First-principles data

Sr4AgCu3 (#25) by DFT-PBEsol -> formation energy from the elements -0.08 eV per atom
FeRhPd2 (#123) by DFT-PBEsol -> net magnetization 1.09 Bohr magnetons per atom
MgPb4S5 (#166), -1% uniaxial strain parallel to [11-20] by PET-MAD-S 1.6 (machine-learned potential) -> ΔE vs. the undeformed cell 0.428 meV atom⁻¹, uniaxial stress (tension positive) -0.559 GPa
AgZrPd2 (P63/mmc) by PET-OMAD-S (machine-learned potential) -> wavenumber of the lowest-lying optical phonon at the Brillouin zone centre (negative if imaginary) 48.07 cm-1
MgCu5Sn (P4/mmm), on the lattice of MgPt5Sn by DFT (r2SCAN) -> reflectance (589 nm) 79.88 %, optical constant n at 589 nm 1.110, imaginary part of the refractive index at 589 nm 4.198, optical constant n at 193 nm 0.665, imaginary part of the refractive index at 193 nm 1.615
SrCuSF (#129) by hybrid DFT (HSE06) -> calculated minimum direct band gap 2.825 eV; vs observed: band gap 3.1 eV
Heusler MnPd2Sn by HSE12s -> calculated band gap 0.00 eV
Yb2O2S (#164), under 3 GPa pressure by DFT-PBEsol -> V/N 14.7 Å³/atom
SrTlB2O6 (#148) by r2SCAN-L -> D(E) averaged from about 0.2 eV below to about 0.2 eV above E_F 0.510 states/eV per atom
Mo3Ru2 (R-3m) by LDA (VWN) -> calculated band gap 0.00 eV
RbCrTe2O8 (#147) by vdW-DF2 (remark: doubtful: it relaxed to a cell whose proportions differ from the given one's by over 8%) -> formation energy from the elements -1.38 eV per atom
Mg3RuPd2Pb3 (#189), using the Mg3RuPd2Sn3 cell parameters by DFT-PBEsol -> D(E) averaged from about 0.2 eV below to about 0.2 eV above E_F 0.449 states/eV per atom
delafossite AgAlO2 (#166), -0.8% uniaxial strain parallel to [1-100] by DFT (LDA) -> V/N 10.6 Å³/atom; vs observed: unstrained AgAlO2 (P63/mmc): volume 11.09 Å³/atom (diffraction)
PbNi2F6 (P-31m) by SevenNet-l3i5 (machine-learned potential) -> V/N 14.7 Å³/atom
tetragonal perovskite SrZrO3 by hybrid DFT (HSE06) -> V/N 13.9 Å³/atom; vs observed: SrZrO3 (Pnma): volume 13.79 Å³/atom (diffraction)
NaScSn2O6 (#146) by vdW-DF-C09 (remark: doubtful) -> m_h* (harmonic average over directions) 4.535 m0
WTa2S4Se2 (#187), -1.5% (0001) biaxial strain by rev-vdW-DF2 -> V/N 19.7 Å³/atom
NbFeIr2 (P4/mmm) by DFT-PBEsol -> V/N 13.8 Å³/atom
A15 V3Ni, +1.2% (001) biaxial strain by DFT (r2SCAN) -> V/N 12.7 Å³/atom
AsCl5 (C2/m) by rev-vdW-DF2 -> conduction-band effective mass 0.46 m0
Mn2Fe3Al4 (#164) by hybrid DFT (HSE06) (remark: doubtful) -> net magnetization 1.16 Bohr magnetons per atom
AgF2 (#64) by DFT (LDA) -> V/N 13.0 Å³/atom; vs observed: AgF2 (Pbca): volume 13.80 Å³/atom (diffraction)
Cs2KPb2Cl8 (#2) by SOGGA (remark: doubtful: it includes the strain energy of another functional's geometry) -> formation energy from the elements -1.41 eV per atom
RbB2VO6 (#31) by DFT (r2SCAN) -> calculated band gap on the k-point mesh, which may exceed the true gap (0 if below 0.1 eV) 2.49 eV